Simulation summary

crystal & symmetry & system & theory & remark & volume [Å³/atom] & lab value \\
\hline
BaMg$_2$AgSi & #107 & - & r2SCAN+SOC & - & 25.2 & - \\
antifluorite Li$_2$O & - & biaxial ε$_∥$ = +2.4%, (110) plane & r2SCAN+D3(BJ)-ATM & - & 8.1 & unstrained Li2O (Fm-3m): volume 8.26 Å³/atom (diffraction) \\
Sc$_3$SiTe$_2$ & #12 & - & r2SCAN+SOC & - & 23.9 & - \\
MoTaSe$_4$ & #187 & - & rVV10 & - & 22.1 & - \\
Cd$_3$S$_2$Se & #36 & - & PBEsol & doubtful & 25.8 & - \\
Pt$_2$NiGe & #69 & - & SG4 & - & 13.6 & - \\
La4S2TeSeH4 & C2/m & +2.4% biaxial strain in the (001) plane & PBEsol & - & 19.5 & - \\
Sr$_4$Po$_3$S & #221 & - & PBEsol & - & 35.9 & - \\
CrC & #225 & biaxial ε$_∥$ = -0.8%, (110) plane & SOGGA & - & 8.0 & - \\
cristobalite-type BPO$_4$ & #82 & - & PET-OMAD-S (machine-learned potential) & - & 10.7 & volume 10.38 Å³/atom (diffraction) \\
Sn$_3$GeS$_2$Se$_6$ & #156 & - & HSE06+D3(BJ) & - & 23.1 & - \\
Ta2W & I4/mmm & - & rMS-RPBEl & - & 17.1 & - \\
KH$_2$SI & #51 & - & PET-OMat-S (machine-learned potential) & - & 31.7 & - \\
chalcopyrite CuGaTe$_2$ & #122 & +1.5% [110] uniaxial strain & r2SCAN+SOC & - & 27.5 & - \\
LuZrRu$_2$ & #225 & - & LDA & - & 16.7 & - \\
Sr2Au4ZnGaIn2 & C222 & - & HISS & - & 23.4 & - \\
ZnPt$_2$In & #25 & - & BLYP & - & 17.7 & - \\
V$_2$Mn & #139 & biaxial ε$_∥$ = -0.5%, (110) plane & PBEsol & - & 11.8 & - \\
WNi$_2$ & #71 & - & PBEsol & - & 12.0 & - \\
Mg$_2$ZnCdS$_4$ & #82 & - & PBEsol & - & 22.2 & - \\
Ba3SrN4I2 & P1 & - & r2SCAN-L & - & 26.1 & - \\
Y10ZnIn & I4/mmm & - & r2SCAN & - & 30.7 & - \\
CsRbCaCl$_4$ & #107 & biaxial ε$_∥$ = +1.2%, (001) plane & PET-OMat-S (machine-learned potential) & - & 36.5 & - \\
MnNi & P-6m2 & - & LAK & not the ground state; doubtful & 10.8 & MnNi (P4/mmm): volume 11.89 Å³/atom (diffraction) \\